α-Mg2C3, ε_biax = -1.2% in the (001) plane by r²SCAN => volume 12.4 Å³/atom
Ca4 Ge3 Mg4 Sn1 (No. 107) by LDA => volume 23.7 Å³/atom
chalcopyrite AgAlSe2 (No. 122) by GGA-PBEsol => volume 24.0 Å³/atom; vs measured: volume = 23.83 Å³/atom (diffraction)
Ca3HfZr2N6 (C2/m) by PET-MAD-S 1.6 (machine-learned potential) => volume 13.1 Å³/atom
ordered Hf0.5Zr1.5Cu (No. 99) by GGA-PBEsol => volume 18.5 Å³/atom
SnGe3C2 (P3m1) by HSE => volume 16.9 Å³/atom
Cs2KAt3 (P-3m1) by LDA => volume 51.2 Å³/atom
N1 Ti1, ε_biax = +2.4% in the (111) plane by MEAM (force field) => volume 9.8 Å³/atom; vs measured: unstrained N1 Ti1 (Fm-3m): volume = 9.49 Å³/atom (diffraction)
Cd1 Se3 Sr2 (No. 71) by LDA => volume 26.3 Å³/atom
Te2 Ti1 (No. 227) by HSE => volume 28.0 Å³/atom; vs measured: Te2 Ti1 (P-3m1): volume = 26.76 Å³/atom (diffraction)
VPd (P4/nmm) by GGA-PBEsol => volume 13.9 Å³/atom
Ge1 Sc1 Zr1 (No. 129) by r²SCAN => volume 20.9 Å³/atom